Computed values

GGA-PBE predicts that 2H-GaSb (remark: without LO-TO splitting) has a highest zone-center phonon of 213 cm-1. As measured, GaSb (F-43m) has a highest zone-centre phonon of 226 cm⁻¹ (by Raman scattering, on a bulk sample).

vdW-DF-C09 gives MgPd6Au (P4/mmm) a density of states within about 0.2 eV of the Fermi level of 0.993 states/eV per atom.

GGA-PBE gives HfVSi2 (Pmmm, No. 47) a volume of 15 Å³/atom.

SevenNet-0 (machine-learned potential) gives RbNaBeF4 (P63, No. 173) (remark: without LO-TO splitting) a highest zone-center phonon of 823 cm-1.

GGA-PBE gives scheelite ZrGeO4 (+2.25% [001] uniaxial strain, lateral dimensions fixed) a theoretical band gap of 3.8 eV.

LAK predicts that Co2PdPtCu4 (P4mm) (at 5 GPa) has a magnetic moment of 0.5 μB/atom.

GLLB-SC gives SnHfO4 (Cmmm, No. 65) (in the SnGeO4 lattice) a theoretical band gap of 6.1 eV.

PET-OMat-S (machine-learned potential) gives Cs2NaCoF6 (Fm-3m, No. 225) (-1% uniaxial deformation along [111]) an energy relative to the unstrained cell of 0.314 meV/atom and a uniaxial stress, positive in tension of -0.590 GPa.